Task: estimate the r2SCAN meta-GGA result for β-ErH2.
Answer: atomic volume 11.4 Å3/atom
Experiment gives it a volume of 11.20 Å³/atom (diffraction).

Task: estimate the DFT-LDA result for YSc2InN (space group P4/mmm) (-0.75% uniaxial strain along [110]).
Answer: N(E) within ~0.2 eV of E_F 0.433 states/eV per atom, strain-induced change in total energy 0.797 meV/atom and applied uniaxial stress (σ > 0 for tension) -1.782 GPa

Task: estimate the GGA-PBEsol result for BaCa4Cd (space group P4/mmm).
Answer: K_0 19 GPa

Q: What does PET-OMat-S (machine-learned potential) give for Nb2MoZn (space group P4/mmm) (-1.5% uniaxial strain along [110])?
A: The lowest Γ-point phonon frequency excluding acoustic modes (imaginary reported as negative) is 120.6 cm^-1.

Task: estimate the GGA-PBEsol result for Cd4SnS3Se2 (space group Imm2) (lattice fixed to that of Pb4SnS3Se2).
Answer: lowest Γ-point phonon frequency excluding acoustic modes (imaginary reported as negative) -123.9 cm^-1

Task: estimate the r2SCAN+SOC result for YVN2 (space group R-3m).
Answer: E_form -1.40 eV per atom

Task: estimate the DFT-LDA result for BeCN2 (space group I-4m2) (remark: without LO-TO splitting).
Answer: ω_max(Γ) 2163 cm^-1

Task: estimate the DFT-LDA result for Bi2S2Te (space group I4/mmm).
Answer: N(E) within ~0.2 eV of E_F 0.292 states/eV per atom

Q: What does HSE06 hybrid DFT give for Ba4Ge2SeS7 (space group P1)?
A: The calculated band gap E_g is 3.26 eV.

Task: estimate the GGA-PBEsol result for Rh2CuAl (space group P4/mmm).
Answer: lowest Γ-point phonon frequency excluding acoustic modes (imaginary reported as negative) 96.02 cm^-1, ρ_ph(300 K) in the ab plane 15.30 μΩ·cm, ρ_c (phonon-limited, 300 K) 13.03 μΩ·cm, electron-phonon coupling constant λ 0.283 and electron mean free path λ (300 K) 6.761 nm

Task: estimate the mBEEF result for CuAuSn (space group P4_2/mmc).
Answer: N(E) within ~0.4 eV of E_F 0.361 states/eV per atom

Task: estimate the GGA-PBEsol result for AuBO2 (space group Fmmm).
Answer: calculated density 7.250 g/cm^3, mean nearest-neighbour distance 1.625 Å, length of lattice vector a 4.114 Å, b lattice parameter 9.552 Å, c-axis length 11.18 Å and average nearest-neighbor distance at the 2-coordinate Au site 2.058 Å